Computed values

When the (101) surface of ThSiS4 [I41/a] is calculated with PBEsol, the γ_surf is 0.35 J m-2.
When a (010)-oriented surface of RbKLa2S4 [Pnma, No. 62] is calculated with r²SCAN+rVV10, the ionization potential is 2.62 eV.
We ran r²SCAN+rVV10 on CsNbTe3 [C2221] and found that its ΔEf is -0.80 eV atom⁻¹.
When FeNiSb6 [C2/m] is calculated with r²SCAN, the modulus of rigidity is 61 GPa and the modulus of elasticity is 148 GPa.
We ran r²SCAN on Cs11Sb3O13 [Pm, No. 6] and found that its compression modulus is 16 GPa.
When the (100) surface of K3SbSe3 [P213] is calculated with r²SCAN+rVV10, the γ_surf is 0.31 J m-2.
We ran r²SCAN+rVV10 on a (001)-oriented surface of Cs12Zn5GeSe12 [P1, No. 1] and found that its γ_surf is 0.27 J m-2.
We ran r²SCAN on Cr5Ge3 [Cc, No. 9] and found that its modulus of rigidity is 52 GPa and its modulus of elasticity is 126 GPa.
When Ag2BeGeSe4 [I-4, No. 82] is calculated with r²SCAN, the magnetic moment per atom is 0.00 μB/atom.
We ran PBE0 on BaSc2O4 [Cmcm, No. 63] and found that its calculated Eg is 4.94 eV.
When Mn3WN4 [Pmn2_1, No. 31] is calculated with r²SCAN, the site magnetic moment (max.) is 3.74 Bohr magnetons, the volume magnetization μ0M is 0.00 T and the energy by which FM order is favored over the best competing order is -276 meV per magnetic atom.
When Ti5TaAlSnO [Pmn21] is calculated with PBEsol, the theoretical density is 6.99 g/cc, the decomposition energy (negative if stable) is 53 meV atom⁻¹ and the DOS(EF) is 0.92 per eV per atom.
When Ba6La6RhPd24Zn8 [Pm-3m, No. 221] is calculated with r²SCAN, the theoretical density is 8.51 g/cc, the decomposition energy (negative if stable) is 22 meV atom⁻¹, the cohesive energy Ec is 4.07 eV atom⁻¹ and the DOS(EF) is 0.29 per eV per atom.
We ran PBEsol on Ag4Cd2Al3 [R3m, No. 160] and found that its mean atomic volume is 17.1 A^3/atom.
We ran r²SCAN on Ni2GeSb [Pmmn] and found that its decomposition energy (negative if stable) is 28 meV atom⁻¹ and its DOS(EF) is 0.58 per eV per atom.
We ran r²SCAN on a (112)-oriented surface of Ta3WNi2N [I4_1/amd, No. 141] (spin-paired calculation) and found that its γ_surf is 3.10 J m-2.
When CaGeF6 [R-3, No. 148] is calculated with an estimate of Ce³⁺'s light (PBEsol ΔSCF and a learned potential's force constants, scaled to measurement), the est. Ce(III) 5d-to-4f transition energy in emission is 4.38 eV.
We ran r²SCAN+rVV10 on NdY3S6 [P2_1/m, No. 11] and found that its theoretical density is 4.58 g/cc and its decomposition energy (negative if stable) is 5 meV atom⁻¹.
When KBaZnAlTe4 [I222] is calculated with r²SCAN+rVV10, the modulus of rigidity is 21 GPa and the modulus of elasticity is 53 GPa.
When Ti2Fe3Sb [P-3m1, No. 164] is calculated with PBEsol, the modulus of rigidity is 77 GPa and the modulus of elasticity is 205 GPa.
When LiCu2Se2 [P-42_1m, No. 113] is calculated with r²SCAN, the ΔEf is -0.56 eV atom⁻¹.
We ran RPBE on a (001)-oriented surface of KMo5Se2S8 [P-1, No. 2] (slab: large) and found that its RPBE ΔE_ads(*H) is 0.00 eV, its OH adsorption energy using the revised PBE functional of Hammer, Hansen and Nørskov is 1.19 eV and its RPBE ΔΔE_ads (H − OH) is -1.19 eV.
We ran r²SCAN+rVV10 on LiZn10GaGe8Se16S12 [C2, No. 5] and found that its ΔEf is -0.61 eV atom⁻¹.
When TlCO3 [Cmcm] is calculated with r²SCAN, the mean atomic volume is 14.4 A^3/atom.
When Ga6ThTe8 [P6_3/mmc, No. 194] is calculated with r²SCAN+D4, the ΔEf is -0.56 eV atom⁻¹.
We ran r²SCAN on a (114)-oriented surface of Y2Ge5 [Immm, No. 71] and found that its vacuum work function is 3.91 eV.
When CsCu3Co4Ge2O12 [C2/m, No. 12] is calculated with r²SCAN+U, the mean specific surface energy of the Wulff polyhedron is 0.67 J m-2, the percentage area of the main crystallographic form in the equilibrium habit is 60 %, the equilibrium crystal shape (ECS) flatness is 2.87, the degree of elongation of the equilibrium particle shape is 1.07 and the formation energy of a 5-nanometer particle is -1.310 eV atom⁻¹.
We ran r²SCAN on GdTaO4 [P2/c, No. 13] and found that its E_form of the lowest-energy stoichiometric antisite pair is 2.87 eV.
When Rh2(TeO3)3 [P63/m] is calculated with HSE06, the calculated Eg is 3.00 eV.
We ran r²SCAN on Sc2Se2S [C2/m] and found that its compression modulus is 55 GPa.
We ran HSE06 on Mn3MoO6 [R3, No. 146] and found that its magnetic moment per atom is 0.00 μB/atom.
We ran r²SCAN on claudetite As2O3 and found that its magnetic moment per atom is 0.00 μB/atom.